Computed values

monoclinic Cu2O2Pb [C2/c]
functional: MS2
average volume per atom: 14.6 Å³/atom
experiment: volume = 15.08 Å³/atom (diffraction)

cubic Co2FeSi [Fm-3m]
functional: r2SCAN0
average volume per atom: 10.9 Å³/atom